1. WMoS₄ [P3̄m1, #164]: PBE+D3(BJ) lattice constant a 3.152 Å, c 24.23 Å, ρ 6.500 g cm⁻³, average nearest-neighbor distance ⟨dNN⟩ 2.404 Å
2. VSnS₂Se₂, sheet, uniaxial strain εyy = +1.5%, y in-plane and ⊥ shortest lattice vector: DFT-PBE lattice constant a 3.460 Å, b 6.610 Å, average nearest-neighbor distance ⟨dNN⟩ 2.488 Å, vertical height h between the lowest and highest atoms 3.237 Å, minimum distance from S to its nearest neighbors 2.406 Å, maximum first-shell bond length around sulfur 2.643 Å
3. ZrTi₃Si₂Ge₂ [Pmm2, #25], at 12 GPa: DFT-PBE lattice constant a 3.681 Å, b 7.557 Å, c 4.287 Å, ρ 6.075 g cm⁻³, average nearest-neighbor distance ⟨dNN⟩ 2.615 Å, minimum distance from Zr to its nearest neighbors 2.693 Å
4. Li2GeO3 [Cmc21], -0.5% biaxial strain in the (010) plane: DFT-PBE lattice constant a 9.643 Å, b 5.547 Å, c 4.907 Å, ρ 3.404 g cm⁻³, average nearest-neighbor distance ⟨dNN⟩ 1.823 Å, minimum distance from O to its nearest neighbors 1.735 Å [experimental value: Li2GeO3 (Cmc21): a = 9.634, b = 5.481, c = 4.843 Å (diffraction, on the paper's own axes); unstrained Li2GeO3 (Cmc21): density = 3.5 g/cm³ (single crystal, 293 K, ultrasonic velocity)]
5. Ta₃Mo₂CrN₆ [P3m1, #156], +0.5% biaxial strain parallel to (0001): DFT-PBEsol lattice constant a 2.863 Å, c 16.85 Å, ρ 12.09 g cm⁻³, average nearest-neighbor distance ⟨dNN⟩ 2.154 Å, minimum distance from Ta to its nearest neighbors 2.188 Å, maximum first-shell bond length around tantalum 2.215 Å
6. cerium monotelluride (CeTe) [Fm3̄m, #225]: DFT-PBEsol lattice constant a 6.233 Å, ρ 7.345 g cm⁻³, average nearest-neighbor distance ⟨dNN⟩ 3.116 Å, minimum distance from Ce to its nearest neighbors 3.116 Å, maximum first-shell bond length around cerium 3.116 Å [experimental value: a = 6.35 Å (rock-salt)]
7. orthorhombic tridymite (silica) [C222₁, #20]: DFT-PBE lattice constant a 5.028 Å, b 8.907 Å, c 8.402 Å, ρ 2.121 g cm⁻³, average nearest-neighbor distance ⟨dNN⟩ 1.631 Å, minimum distance from O to its nearest neighbors 1.625 Å [experimental value: a = 5.034, b = 8.755, c = 8.212 Å (diffraction, on the paper's own axes), density = 2.26 g/cm³ (α-tridymite, natural mineral)]
8. sanmartinite (zinc tungstate): DFT-PBE lattice constant a 4.738 Å, b 5.819 Å, c 4.979 Å, ρ 7.579 g cm⁻³, average nearest-neighbor distance ⟨dNN⟩ 1.893 Å, lattice angle β of the conventional cell 90.88 deg [experimental value: a = 4.699, b = 5.729, c = 4.937 Å (single crystal, 293 K, single-crystal X-ray diffraction, on the paper's own axes), density = 7.87 g/cm³]
9. Zn₃Pb₂SiCl₁₈, sheet: DFT (r2SCAN) lattice constant a 10.83 Å, average nearest-neighbor distance ⟨dNN⟩ 2.399 Å, vertical height h between the lowest and highest atoms 2.943 Å
10. CrMnAl₂₄ [C2/m, #12]: DFT-PBE lattice constant a 10.56 Å, b 7.480 Å, c 10.64 Å, lattice angle β of the conventional cell 90.20 deg
11. Fe7CoPdNi5 [P4mm]: DFT-PBEsol lattice constant a 2.515 Å, c 24.66 Å, ρ 9.043 g cm⁻³, average nearest-neighbor distance ⟨dNN⟩ 2.478 Å
12. MgTi₄O₈ [R3̄m, #166], +1.6% biaxial strain parallel to (0001): DFT (r2SCAN) lattice constant a 6.082 Å, c 13.97 Å, ρ 3.825 g cm⁻³, average nearest-neighbor distance ⟨dNN⟩ 2.015 Å, minimum distance from Mg to its nearest neighbors 2.168 Å, maximum first-shell bond length around magnesium 2.168 Å
13. CuIn₄AuSn₄ [C2, #5], +1.5% biaxial strain parallel to (001): DFT-PBEsol lattice constant a 6.559 Å, b 11.83 Å, c 6.196 Å, ρ 8.252 g cm⁻³, average nearest-neighbor distance ⟨dNN⟩ 2.763 Å, minimum distance from Au to its nearest neighbors 2.813 Å
14. Mg₄FeAlO₇ [P6₃/mmc, #194]: PBE+U lattice constant a 3.237 Å, c 32.41 Å
15. InNaO [P4/mmm, #123]: DFT-PBE lattice constant a 3.417 Å, c 4.511 Å, ρ 4.848 g cm⁻³, average nearest-neighbor distance ⟨dNN⟩ 2.309 Å, minimum distance from O to its nearest neighbors 2.256 Å, maximum first-shell bond length around oxygen 2.416 Å
16. Mo₂CrN₃ [P3̄m1, #164], at 1.5 GPa: DFT-PBEsol lattice constant a 2.873 Å, c 7.883 Å, ρ 8.427 g cm⁻³, average nearest-neighbor distance ⟨dNN⟩ 2.092 Å, mean bond length between the Cr site and its 6 nearest neighbours 2.026 Å
17. TaSbV₂O₁₀ [P4, #75], +0.8% biaxial strain parallel to (001): DFT-PBEsol lattice constant a 6.787 Å, c 3.910 Å, ρ 5.206 g cm⁻³, average nearest-neighbor distance ⟨dNN⟩ 1.765 Å, minimum distance from O to its nearest neighbors 1.709 Å, maximum first-shell bond length around oxygen 2.061 Å
18. pyrochlore Pb2Ta2O7 [Fd-3m], at 12 GPa: DFT-PBE lattice constant a 10.57 Å, ρ 9.989 g cm⁻³, average nearest-neighbor distance ⟨dNN⟩ 2.067 Å, minimum distance from O to its nearest neighbors 1.984 Å, maximum first-shell bond length around oxygen 2.289 Å, ΔV/V -6.493 %
19. Cu₂InGaO₄ [C2/m, #12], uniaxial [001] strain of +1%: DFT (r2SCAN) lattice constant a 11.60 Å, b 3.117 Å, c 5.520 Å, ρ 6.323 g cm⁻³, average nearest-neighbor distance ⟨dNN⟩ 1.897 Å, minimum distance from Ga to its nearest neighbors 1.990 Å
20. TaNb₃S₈ [P2/m, #10], +1% biaxial strain parallel to (001): PBE+D3(BJ) lattice constant a 5.812 Å, b 3.358 Å, c 12.00 Å, ρ 5.149 g cm⁻³, average nearest-neighbor distance ⟨dNN⟩ 2.470 Å, minimum distance from S to its nearest neighbors 2.464 Å
21. Ti2HfCN2 [I4/mmm]: DFT-PBEsol lattice constant a 3.101 Å, c 12.92 Å, ρ 8.398 g cm⁻³, average nearest-neighbor distance ⟨dNN⟩ 2.110 Å
22. K₂CaV₄O₁₂ [P4/mmm, #123]: PBE+U lattice constant a 7.840 Å, c 5.512 Å
23. CuAsSe₂ [P4̄m2, #115]: DFT-PBEsol lattice constant a 4.395 Å, c 4.623 Å, ρ 5.513 g cm⁻³, average nearest-neighbor distance ⟨dNN⟩ 2.459 Å
24. hexagonal cerium phosphate: DFT-PBEsol lattice constant a 7.134 Å, c 6.377 Å, ρ 4.167 g cm⁻³, average nearest-neighbor distance ⟨dNN⟩ 1.692 Å [experimental value: a = 7.06, c = 6.44 Å (hexagonal), density = 4.19 g/cm³ (hexagonal)]